DFT results

With HSE03, we obtain for the (110) facet of orthorhombic CoSbO4 (#74) (thickness t = 8.4 Å) an electron affinity χ of 4.7 eV.
With LDA, we obtain for orthorhombic HfZr3TiN5 (#44) a calculated band gap of 0.0 eV.
Calculations on monoclinic TiTaSi4 (#13) with PBEsol yield a N(E) within ~0.4 eV of EF of 0.284 states/eV per atom.
Calculations on a neutral V_Al center (site 1 of 2) in orthorhombic GaAl4As5 (#44) (calculated in a cell of 30 atoms) with PBE+D3(BJ) yield a total spin moment per cell of 1.059 μ_B and a largest single-site spin moment (m_max) of 0.116 μ_B.
With PBE0@PBE, we obtain for a sheet of BaSnF4 (P4/nmm) (2 layers) an E_vac − E_VBM of 6.7 eV.
Calculations on a C_N center in tetragonal Ga4NPAs2 (#82) (substitution level 1/4) with PBEsol yield a substitution energy of 2.2 eV.
With PBE, we obtain for the (11-20) surface of Al2AsSb (R3m) (12.7 Å film) a calculated band gap of 0.8 eV.
With HSE06+D3(BJ), we obtain for rhombohedral GdInN2 (#166) a calculated band gap of 2.1 eV.
Calculations on an Al_Sn center in inverse spinel magnesium orthostannate (#74) (substitution level 1/4) with PET-OMat-S (machine-learned potential) yield a substitution energy of -1.4 eV.
In the lab, CoI2 (P-3m1) shows a = 3.96 Å and a density of 5.584 g/cm³ (α). Calculations on trigonal cobalt(II) iodide (#164) with rev-vdW-DF2 yield an a-axis lattice constant of 3.848 Å, a lattice constant c of 6.247 Å, a D_calc of 6.483 g/cm^3, an average nearest-neighbor distance of 2.652 Å and an average spacing between adjacent layers of 6.247 Å.
With MACE-MPA-0 (machine-learned potential), we obtain for monoclinic Ga3NPAs (#8) a θD^el of 341.1 K.
With PBEsol, we obtain for a neutral Ge vacancy (next to 1 Ge and 3 Si) in SiGe (R3m) (under +0.5% of biaxial strain in the (0001) plane ({111} on the underlying cubic axes), 32-atom cell, Si-rich) a ΔEf of 3.4 eV.
Calculations on the (101) surface of TiSb2 (I4/mcm) (8.7 Å film) with LDA yield a workfunction of 4.5 eV.
Calculations on monoclinic V2Pt5NiSi8 (#6) with r2SCAN yield a calculated band gap of 0.0 eV.
Calculations on a Bi_Sn center in rhombohedral Ge3Sn3N8 (#166) (substitution level 1/6) with r2SCAN yield an a-axis lattice constant of 6.175 Å, a lattice constant c of 15.08 Å, a mean dopant–neighbour distance over the 6 closest atoms of 2.263 Å and a volume change per atom of 2.547 %.
Calculations on an atomically thin sheet of rhombohedral chromium silicon telluride (#148) (3L) with PBE yield an E_vac − E_VBM of 5.1 eV.